At the r2SCAN+rVV10 level, ferroelectric lithium niobate (R3c) shows a magnetic moment of 0.00 μB/atom.
According to HSE06, lead metastannate (PbSnO3) (R-3) has a calculated least direct gap of 4.40 eV. Experiment gives PbSnO3 (Fd-3m) a band gap of 2.8 eV (powder, UV-vis diffuse reflectance).
According to GW (G0W0 from r2SCAN), BeRh2O4 (Pnma) has a calculated band gap of 2.14 eV.
According to HSE06, yttrium oxyselenide (Y2O2Se) (P-3m1) has a calculated least direct gap of 3.43 eV.